Calculated properties

Within r²SCAN+rVV10, CuSbP2Se6 (space group R-3, rhombohedral) is found to have an average volume per atom of 24.8 Å³ per atom.
Ca4Nb25O40 (space group P2/m, monoclinic) was studied in r²SCAN, where its average volume per atom equals 12.8 Å³ per atom.
YVB4 (space group Pbam) was studied in r²SCAN, where its average volume per atom equals 10.0 Å³ per atom.
NiPdSn2 (space group Pmc21) was studied in r²SCAN, where its average volume per atom equals 18.1 Å³ per atom.
Ca3Ga3Al (space group Imm2, orthorhombic) was studied in r²SCAN, where its average volume per atom equals 24.6 Å³ per atom.
ZnBe2S3 (space group Fdd2, orthorhombic) was studied in r²SCAN, where its average volume per atom equals 16.0 Å³ per atom.
Within r²SCAN, ScVSi (space group P4/nmm, tetragonal) is found to have an average volume per atom of 16.6 Å³ per atom.
Within r²SCAN, B-Ta2O5 is found to have an average volume per atom of 12.0 Å³ per atom. Experimentally, Ta2O5 (Pmmm) has a volume of 12.73 Å³/atom (diffraction).
Within r²SCAN+U, ferroelectric NaNO2 (without spin polarization) is found to have an average volume per atom of 12.9 Å³ per atom. Experimentally, NaNO2 (Imm2) has a volume of 13.00 Å³/atom (30 K, diffraction).
Ca2FeTaO6 (space group P21/m, monoclinic) was studied in r²SCAN, where its average volume per atom equals 11.7 Å³ per atom.
TiCr2 (space group Fd-3m, cubic) was studied in r²SCAN, where its average volume per atom equals 13.2 Å³ per atom. Experiment gives TiCr2 (P63/mmc) a volume of 14.05 Å³/atom (diffraction).
Within r²SCAN+rVV10, HgZn2Te3 (space group Cc, monoclinic) is found to have an average volume per atom of 30.1 Å³ per atom.
Na2HgPb (space group Cmcm) was studied in r²SCAN+rVV10, where its average volume per atom equals 27.9 Å³ per atom.
Within r²SCAN, A15 Cr is found to have an average volume per atom of 11.5 Å³ per atom. As measured, Cr (Im-3m) has a volume of 11.99 Å³/atom (diffraction).
Within r²SCAN, Mg3Ti2O7 (space group Cmc21) is found to have an average volume per atom of 10.1 Å³ per atom.
LiCdPO4 (space group Pna21) was studied in r²SCAN, where its average volume per atom equals 11.6 Å³ per atom. In experiments on it, the volume is 11.54 Å³/atom (diffraction).